First-principles data

With r2SCAN meta-GGA, we obtain for cubic ordered Ge₀.₅Si₀.₅O₂ (F4̄3m) a calculated band gap of 4.6 eV.
With RPBE, we obtain for rhombohedral Ga₂W₃Hf₃ (R32) (under biaxial strain of +0.5% in the (0001) plane) a calculated band gap of 0.0 eV.
Calculations on B2 RbI with GW (G₀W₀@LDA) yield a calculated band gap of 5.2 eV. Experiment gives RbI (rocksalt, Fm-3m) a band gap of 6.1 eV.
Calculations on monoclinic ordered Ba₀.₂₅Sr₀.₇₅F₂ (C2/m) with PW91 yield a calculated band gap of 7.0 eV.
With DFT (PBE), we obtain for Co2AlBi (P21) (-0.5% uniaxial strain along [010]) a calculated band gap of 0.0 eV.
Calculations on VCr3Si4 (R3) (+0.8% biaxial strain in the (0001) plane) with r2SCAN meta-GGA yield a calculated band gap of 0.0 eV.
Calculations on tetragonal NbYO₄ (P4̄m2) (external pressure of 3 GPa) with GW (G₀W₀@PBE) yield a calculated band gap of 2.9 eV. In experiments on NbYO4 (monoclinic fergusonite, C2/c) at ambient pressure, the band gap is 4.56 eV (powder, 300 K, diffuse reflectance).
Calculations on rhombohedral Cd₆Se₅Te (R3) with PBE0@PBE yield a calculated band gap of 2.2 eV.